Simulation summary

Formula	Space group	System	observed	Theory	Result
TiGeO4	Cmmm	start: r²SCAN	-	GW (G0W0 from r2SCAN)	theoretical energy band gap 3.2 eV
La8Sc7SbO24	P-1	-	-	HSE06	theoretical energy band gap 3.2 eV
Y3InO6	R-3	-	Y1.5In0.5O3 (alloy, Ia-3): band gap 4.7 eV (film, UV-vis transmission)	HSE06	theoretical minimum vertical gap between the valence and conduction bands 5.37 eV; bandgap calculated with spin–orbit coupling (SOC) 5.19 eV
Hf3Co8Ga	R-3m	-	-	r²SCAN	ρ 11.17 g/cm3; energy relative to competing phases 68 meV per atom; cohesive energy per atom 5.22 eV/atom; DOS at EF 0.74 per eV per atom
Ta4CN	C2/m	-	-	r²SCAN	ρ 15.30 g/cm3; energy relative to competing phases 46 meV per atom; cohesive energy per atom 8.15 eV/atom; DOS at EF 0.38 per eV per atom
Sc5AsSe4	R-3m	-	-	r²SCAN	net magnetization 0.0 μB/atom
AgZn2GaO4	I-42m	-	-	the study of doping limits (r2SCAN, against HSE06's band edges)	n-type dopability limit below the conduction-band minimum (CBM) -0.23 eV; VBM-referenced Fermi energy at the hole-doping limit 1.27 eV
Mo2GaC MAX phase	-	-	density 8.79 g/cm³ (theoretical density from lattice parameters)	r²SCAN	ρ 8.58 g/cm3; energy relative to competing phases 46 meV per atom; cohesive energy per atom 5.55 eV/atom; DOS at EF 0.54 per eV per atom
Ti3InO	Cmcm	-	-	r²SCAN	ρ 6.13 g/cm3; energy relative to competing phases 26 meV per atom; cohesive energy per atom 5.13 eV/atom; DOS at EF 0.53 per eV per atom
Rb2GeSe3	P-1	-	-	r²SCAN	net magnetization 0.0 μB/atom
Cu2BeSiTe4	I-4	neutral V_Te defect, μ_Te at the Te-rich limit	-	r²SCAN	energy of formation 2.6 eV
GaAlAsP	R3m	C_i defect	-	r2SCAN, against HSE06's band edges	donor level below the CBM 1.64 eV; acceptor ionization energy ΔEA from the valence band edge 1.72 eV; trap depth of the deepest defect level, relative to the nearest band edge 0.46 eV
La3Mg3Ru2	P4/mmm	-	-	r2SCAN+rVV10	atomic volume 25 A^3/atom
Sb8Se3	R-3m	-	-	r²SCAN	bulk modulus K 29 GPa
(221)-oriented HfNi4As2 surface	P42/mnm	NM calculation	-	r²SCAN	surface energy per unit area 1.5 J m⁻²
ZnGeO3	Pnma	Mg on Ge's site	-	r2SCAN, against HSE06's band edges	trap depth of the deepest defect level, relative to the nearest band edge 1.03 eV
HfCo2B2	I4/mmm	-	-	r²SCAN	shear modulus 180 GPa; Young's modulus 440 GPa
ZrTa5C5	C2/m	-	-	r²SCAN	bulk modulus K 286 GPa
cubic SrCrO3	-	-	-	r²SCAN	ΔHf -2.7 eV/atom
NbTe3	Cmcm	scheme: MBD-FI, parts: layers	-	HSE06+MBD-FI (on r2SCAN+D4's structures)	exfoliation energy at the HSE06+MBD-FI level 30.5 meV/Å^2
Ruddlesden-Popper Sr3Fe2O7	-	pH: 7	-	a Pourbaix diagram (r2SCAN, with tabulated energies of ions and oxides)	ΔG_pbx (pH 7, 0 V) 0.53 eV/atom; mole fraction of constituent elements other than O and H leached or evolved as gas at 0 V, pH 7 100 %; Pilling–Bedworth ratio for the O-containing solids formed at pH 7 and 0 V 0.0
(0001)-oriented Ta2Se surface	P-3m1	-	-	vdW-DF-cx	surface energy per unit area 0.2 J m⁻²
alpha-Nb2C	Pnma	-	-	r²SCAN	surface energy of the easiest face's energetically favored termination at the upper limit of the C chemical potential 2.89 J m⁻²
CsLaW2O8	P4/nnc	-	-	HSE06	theoretical energy band gap 6.1 eV